{"formula": "orthorhombic BaSi₆N₈O", "sg": "No. 44", "case": "-3.6% (001) biaxial strain", "xc": "HSE06+BSE", "binding energy Eb of the lowest-energy direct exciton [eV]": 0.666, "E_opt (first bright exciton) [eV]": 5.316, "n at 589 nm including e–h interaction": 2.101}
{"formula": "cubic Pt₆AuMn", "sg": "No. 225", "xc": "HSE06", "remark": "not the ground state", "spin polarisation in the vicinity of the Fermi level [%]": -7.62, "maximum site-projected spin moment [Bohr magnetons]": 4.464}
{"formula": "Pt2Au3", "sg": "R-3m", "case": "+2% biaxial strain in the (0001) plane", "xc": "r2SCAN", "calculated E_gap [eV]": 0.00}
{"formula": "rhombohedral Y₆TeS₁₂", "sg": "No. 148", "xc": "PBEsol", "bulk modulus B0 [GPa]": 67}
{"formula": "tetragonal Ga₄BAs₅", "sg": "No. 119", "case": "uniaxially strained by -2% along [100]", "xc": "r2SCAN", "cell volume per atom [Å³/atom]": 20.5}
{"formula": "monoclinic CaSn₂Ge₂", "sg": "No. 12", "xc": "LDA", "N(E) within ~0.4 eV of EF [states/eV per atom]": 0.296}
{"formula": "cubic Ca₄Fe", "sg": "No. 221", "xc": "LDA", "magnetic moment [Bohr magnetons per atom]": 0.33}
{"formula": "SrMg2Y", "sg": "P4/mmm", "xc": "LDA", "N(E) within ~0.2 eV of EF [states/eV per atom]": 1.082, "Fermi-surface average of vF [10⁵ m/s]": 2.533}
{"formula": "wurtzite cadmium sulfide", "case": "uniaxially strained by +2% along [0001]", "xc": "r2SCAN", "elastic strain energy [meV atom⁻¹]": 1.866, "stress along the uniaxial loading direction (positive for tension) [GPa]": 1.327}
{"formula": "trigonal LiFeO₆Cl", "sg": "No. 149", "xc": "LDA+U", "magnetic moment [Bohr magnetons per atom]": 0.22}
{"formula": "hexagonal YHBr₂", "sg": "No. 194", "xc": "HSE06+D3", "calculated smallest direct gap [eV]": 4.764}
{"formula": "tetragonal MgB₂S₄", "sg": "No. 87", "xc": "r2SCAN", "⟨ε∞⟩": 5.007, "n∞ (orientational average)": 2.238, "birefringence n∥ − n⊥ relative to the optic axis": 0.229}
{"formula": "orthorhombic NbW", "sg": "No. 25", "xc": "rev-vdW-DF2", "N(E) within ~0.2 eV of EF [states/eV per atom]": 0.932}
{"formula": "tetragonal BaPtSi₃", "sg": "No. 107", "xc": "r2SCAN", "E_form [eV/atom]": -0.64}
{"formula": "tetragonal SrNi₂Si₂N", "sg": "No. 139", "case": "uniaxially strained by +2% along [100]", "xc": "PBEsol", "lowest zone-center optical phonon frequency (negative if imaginary) [cm-1]": 131.4}
{"formula": "tetragonal gallium phosphate", "sg": "No. 82", "case": "uniaxially strained by +0.5% along [110]", "expt.": "unstrained GaPO4 (P3121): band gap 7.1 eV", "xc": "DSH", "calculated smallest direct gap [eV]": 10.02}
{"formula": "trigonal GaSbNP", "sg": "No. 156", "xc": "PET-OMAD-S (machine-learned potential)", "E_form [eV/atom]": 0.12}
{"formula": "tetragonal CoAgNi₄Ga₂", "sg": "No. 139", "xc": "SevenNet-0 (machine-learned potential)", "E_form [eV/atom]": -0.12}
{"formula": "monoclinic hafnium triselenide", "sg": "No. 11", "case": "+1.5% uniaxial deformation along [010], cell otherwise fixed", "xc": "r2SCAN+D3(BJ)", "lowest zone-center optical phonon frequency (negative if imaginary) [cm-1]": 47.97}
{"formula": "chalcopyrite silver aluminum selenide", "case": "uniaxially strained by +1% along [100]", "expt.": "unstrained AgAlSe2 (I-42d): band gap 2.7 eV (powder, diffuse reflectance)", "xc": "HSE06", "calculated smallest direct gap [eV]": 2.314}
{"formula": "orthorhombic La₂NiCu", "sg": "No. 38", "xc": "MS1", "calculated E_gap [eV]": 0.00}
{"formula": "CsCl-type cesium iodide", "expt.": "volume 47.62 Å³/atom (diffraction)", "xc": "SCAN", "cell volume per atom [Å³/atom]": 48.7}
{"formula": "orthorhombic RhCuAl₆", "sg": "No. 65", "xc": "PBEsol", "lowest zone-center optical phonon frequency (negative if imaginary) [cm-1]": 91.64, "λep": 0.470, "electron mean free path at 300 K [nm]": 10.02}
{"formula": "B3N2P", "sg": "Imm2", "case": "+3.6% biaxial strain in the (100) plane, other dimensions held", "xc": "GFN1-xTB (tight binding)", "calculated smallest direct gap [eV]": 3.301}
{"formula": "ZrHf2C2", "sg": "Immm", "xc": "PBEsol", "cell volume per atom [Å³/atom]": 14.9}
{"formula": "rhombohedral HgCd₄Se₅", "sg": "No. 160", "xc": "r2SCAN", "calculated density [g cm⁻³]": 5.987, "average distance from each atom to its closest neighbor [angstrom]": 2.658, "unit cell dimension a [angstrom]": 4.346, "c-axis lattice parameter [angstrom]": 53.16, "mean bond length between the Hg site and its 4 nearest neighbours [angstrom]": 2.672}
{"formula": "orthorhombic Ba₄AsBr₂Cl₃", "sg": "No. 44", "xc": "optB86b-vdW", "remark": "doubtful", "hole conductivity effective mass (directional harmonic mean) [mₑ]": 0.863}
{"formula": "hexagonal phosphorus trichloride", "sg": "No. 173", "xc": "GLLB-SC", "remark": "doubtful", "conduction-band effective mass [mₑ]": 2.64}
{"formula": "monoclinic Li₂MgSnSe₄", "sg": "No. 10", "xc": "vdW-DF2", "E_form [eV/atom]": -1.00}
{"formula": "fcc Ir", "sg": "Fm-3m", "case": "+0.8% biaxial strain in the (111) plane", "xc": "MEAM (force field)", "elastic strain energy [meV atom⁻¹]": 4.481, "direction-averaged in-plane stress σip (positive for tension) [GPa]": 6.206}
{"formula": "hexagonal VIrRh", "sg": "No. 194", "xc": "PBEsol", "cell volume per atom [Å³/atom]": 13.5}
{"formula": "VIr2Rh", "sg": "P4/mmm", "case": "+2% biaxial strain in the (110) plane", "xc": "HSE06", "remark": "without LO-TO splitting", "highest Γ-point phonon frequency [cm-1]": 219}